Simulation summary

Compound  Symmetry  Method  Average volume per atom [A^3/atom]  measured
K3Cu2F7  I4/mmm  r2SCAN meta-GGA  14.2  volume 14.77 Å³/atom (diffraction)